Computed values

With PBEsol, we obtain for B2 RuGa in Pm-3m a volume of 13.4 Å³ per atom. As measured, it has a volume of 13.64 Å³/atom (diffraction).